Computed values

HSE06 gives PtNiSi2 (Pmc2_1) a calculated band-gap energy of 0.0 eV.

HSE06 gives Sn3S (R-3c) a calculated band-gap energy of 0.0 eV.

HSE06 gives Mn2GaGe (I4mm) a calculated band-gap energy of 0.0 eV.

DD-PBE0 predicts that AgZnGaTe3 (P1) has a calculated band-gap energy of 0.6 eV.

DD-RSH-CAM gives RbIF (I4/mmm) (on the lattice of CsIF) a calculated band-gap energy of 4.7 eV.

MS2 gives ordered Ge0.75Si0.25O2 (P2/m) a calculated band-gap energy of 2.7 eV.

PBEsol gives ordered Ba0.5Sr0.5O4 (C2) a calculated band-gap energy of 0.0 eV.

PBEsol gives Mg3Cd2ZnTe6 (P3m1) a calculated band-gap energy of 1.0 eV.

HSE06 gives Zn7S2Te5 (R3m) a calculated band-gap energy of 1.3 eV.

HSE06 predicts that Ba2Ag5AsSe5S (Cm) has a calculated band-gap energy of 1.0 eV.

HSE06 predicts that ordered Sn0.25Si0.75O2 (Pmmm) (on the lattice of GeSi3O8) has a calculated band-gap energy of 6.4 eV.

SCAN gives ordered Hf0.5Zr0.5Al2 (F-43m) a calculated band-gap energy of 0.0 eV.

HSE06 gives PbTe (lead monotelluride) (P6_3/mmc) (+0.8% uniaxial strain along [11-20]) a calculated band-gap energy of 0.4 eV. In the lab, unstrained PbTe (phase not stated) shows a band gap of 0.3 eV (300 K, direct, at L point).

r2SCAN predicts that Sc2HfCo3 (P4/mmm) has a calculated band-gap energy of 0.0 eV.

TASK predicts that W3MoS5Se3 (P3m1) has a calculated band-gap energy of 0.8 eV.

HSE06 predicts that Hf2TiSiO8 (I-4m2) (at 9 GPa) has a calculated band-gap energy of 5.7 eV.

HSE06 predicts that SnCl2 (tin dichloride) (C2/m) (+2.4% biaxial strain in the (100) plane, other dimensions held) has a calculated band-gap energy of 2.8 eV. In the lab, unstrained SnCl2 (Pnma) shows a band gap of 3.9 eV (300 K, diffuse reflectance).

N12 predicts that PtIn2 (Fm-3m) has a calculated band-gap energy of 0.0 eV.

r2SCAN+D3(BJ)-ATM gives ordered GaP0.4As0.6 (C2) a calculated band-gap energy of 1.5 eV. Experimentally, GaP0.4As0.6 (alloy, F-43m) has a band gap of 1.91 eV (300 K).

DD-RSH-CAM predicts that c-boron nitride (+1% biaxial strain in the (111) plane, other dimensions held) has a calculated band-gap energy of 6.6 eV. In the lab, unstrained BN (zincblende, F-43m) shows a band gap of 6.4 eV (300 K, indirect).

SCAN+rVV10 predicts that GeSnS3Te (P3m1) has a calculated band-gap energy of 0.0 eV.

revPBE0+SOC gives In4TeSeS2 (Cm) a calculated band-gap energy of 1.9 eV.

PBE0+SOC gives anosovite-type tritantalum pentanitride a calculated band-gap energy of 3.0 eV.

HSE06 gives BaSrPd2Ga2 (P-3m1) a calculated band-gap energy of 0.0 eV.